According to DFT (r2SCAN), the (010) surface plane of orthorhombic Ga₂Sr₂O₅ (Pbca, no. 61) has a surface energy of 1.2 J/m2.

At the DFT (r2SCAN) level, hcp Y (P6₃/mmc, no. 194) shows a largest atomic moment of 0.41 μB, a magnetisation of 0.24 T, a size of the spin polarisation at Fermi level of 8 % and a lead of parallel spins over the best other order of 6 meV per magnetic atom.

At the hybrid DFT (HSE06) level, monoclinic SnHgAg₂SeS₃ (Cm, no. 8) shows a calculated band gap of 0.8 eV.

At the DD-RSH-CAM with spin-orbit coupling level, chalcopyrite-type ZnSiP₂ shows a calculated excess of the least direct gap over the band gap by DD-RSH-CAM of 0.00 eV.

At the DFT (r2SCAN) level, orthorhombic Li₃SbS₄ (Pmn2₁, no. 31) shows a density of 2.56 g/cm³, an energy above competing phases of -30 meV/atom and a cohesive energy of 3.38 eV/atom.

At the DFT (r2SCAN) level, hexagonal Zn₃Pt₂Y (P6/mmm, no. 191) shows a density of 10.99 g/cm³, an energy above competing phases of -8 meV/atom, a cohesive energy of 4.12 eV/atom and a states at Fermi level of 0.44 per eV per atom.

At the DFT (r2SCAN) level, the (311̄) surface plane of monoclinic Ta₂Hf₂C₃ (C2/m, no. 12) shows a surface energy of 2.1 J/m2.

According to r2SCAN0, monoclinic TcSc₈Si₇O₂₈ (Cm, no. 8) has a calculated band gap of 3.5 eV.

According to DFT (r2SCAN), Ag4Bi2O5 (Pnna) has a shear modulus of 18 GPa and a Young's modulus of 48 GPa.

At the DFT (r2SCAN) level, a neutral N monovacancy (VN) in orthorhombic Ta₂NdN₄ (Cmcm, no. 63) (remark: 4f moments left out) shows a change of the net moment by a vacancy of 0.00 μB.

At the r2SCAN+rVV10 level, triclinic Hg₂CdO₆S (P1̄, no. 2) shows a volume of 14 Å³/atom. Experiment gives Hg2CdO6S (P-1) a volume of 14.59 Å³/atom (diffraction).

At the TASK level, orthorhombic In₃Sc₇N₂ (Cmmm, no. 65) shows a calculated band gap of 0.0 eV.